Task: estimate the DFT (PBEsol) result for IrNaS2 in P3m1 (remark: doubtful).
Answer: average high-frequency dielectric constant 9.540 and direction-averaged n(0) 3.089

Q: What does r2SCAN meta-GGA give for Sc2Te3 in R-3c?
A: The C13 is 38.99 GPa, the C33 is 86.50 GPa, the C44 is 32.98 GPa, the isotropic Poisson ratio (VRH) is 0.284, the polycrystalline longitudinal sound velocity is 4.108 km s⁻¹ and the transverse elastic wave velocity in the polycrystal is 2.256 km s⁻¹.

Q: What does DFT (PBEsol) give for GaMoW in I4mm?
A: The E_form is 0.0 eV per atom.

Task: estimate the MGGAC result for ZrGeO4 in C2221.
Answer: average electron effective mass 0.74 m₀

Q: What does PET-MAD-S 1.6 (machine-learned potential) give for PtRu5 in P-62m (remark: without LO-TO splitting)?
A: The highest-frequency Γ mode without LO–TO splitting is 238 cm⁻¹.

Q: What does DFT (PBEsol) give for As2Ga4PSb in I-4 (remark: without LO-TO splitting)?
A: The highest-frequency Γ mode without LO–TO splitting is 334 cm⁻¹.

Q: What does r2SCAN meta-GGA give for MgRh3Zr2 in P4/mmm (remark: doubtful)?
A: The 300 K lattice-scattering resistivity in the basal plane is 20.99 μΩ cm, the phonon-limited electrical resistivity ρ_c at 300 K is 50.60 μΩ cm, the dimensionless electron–phonon coupling λ_el-ph is 0.488 and the conduction-electron mean free path at 300 K is 8.116 nm.

Q: What does optB88-vdW give for AuIr2Zn3 in P4/mmm?
A: The E_form is -0.3 eV per atom.

Q: What does r2SCAN meta-GGA give for Pb2SSe2Sn in P-3m1?
A: The theoretical lowest direct bandgap is 0.293 eV.

Task: estimate the WC result for 9R-BaO3Ru (-1.6% strain applied along the [0001] axis).
Answer: electronic density of states near the Fermi level (within about 0.4 eV) 0.606 states/eV per atom

Task: estimate the mBEEF result for AgCuGe2N2O2 in Pm.
Answer: harmonic mean of the directional hole effective masses 1.077 m₀ and energy of mixing ΔE_mix (reference states: CuGeNO and AgGeNO, both in space group Pmc21) -7.728 meV per atom

Q: What does PET-OMAD-S (machine-learned potential) give for CdMg2Se4Zn in Amm2 (remark: without LO-TO splitting)?
A: The highest-frequency Γ mode without LO–TO splitting is 293 cm⁻¹.

Task: estimate the optB88-vdW result for PbSnTe2 in R3m.
Answer: mean atomic volume 35 Å3/atom

Task: estimate the DD-RSH-CAM result for SSeSn in P63mc.
Answer: theoretical lowest direct bandgap 2.009 eV

Experiment gives CuSn (P63/mmc) a volume of 19.33 Å³/atom (diffraction).
Q: What does PBEsol+D3(BJ) give for CuSn in P2/m?
A: The mean atomic volume is 18 Å3/atom.

Task: estimate the MACE-MPA-0 (machine-learned potential) result for InNi6Sb in P-6m2.
Answer: compression modulus 159 GPa

Task: estimate the DFT (PBEsol) result for Mg3Zn3GeO8 in C2/m.
Answer: static ε_r 13

Task: estimate the r²SCANh result for CaMgVI6 in P312 (+1% biaxial strain in the (0001) plane).
Answer: theoretical VBM–CBM gap 3.6 eV

Q: What does HSE06 hybrid DFT give for Ge2I6Mn in C2/m?
A: The theoretical VBM–CBM gap is 2.9 eV.

Task: estimate the HSE06 hybrid DFT result for AsCaCdSbSr in Cmc21 (ε = +2% along [100], all other strain components zero).
Answer: min. optical phonon freq. at Γ (imag. as negative) 50.41 cm⁻¹

Experiment gives unstrained AlP (zincblende, F-43m) a smallest direct gap of 3.62 eV (298 K).
Task: estimate the HSE06 hybrid DFT result for wurtzite AlP (biaxial ε_∥ = +1%, (0001) plane).
Answer: theoretical lowest direct bandgap 3.127 eV

Q: What does DFT (PBEsol) give for Cs3LaS6Y2 in Cm (remark: without LO-TO splitting)?
A: The highest-frequency Γ mode without LO–TO splitting is 258 cm⁻¹.

Q: What does DFT (PBEsol) give for NbO4Y in P2/c (+1.2% strain applied along the [100] axis)?
A: The min. optical phonon freq. at Γ (imag. as negative) is 144.2 cm⁻¹.

Q: What does MS0 give for Cu2InSb in R-3m?
A: The mean atomic volume is 19 Å3/atom.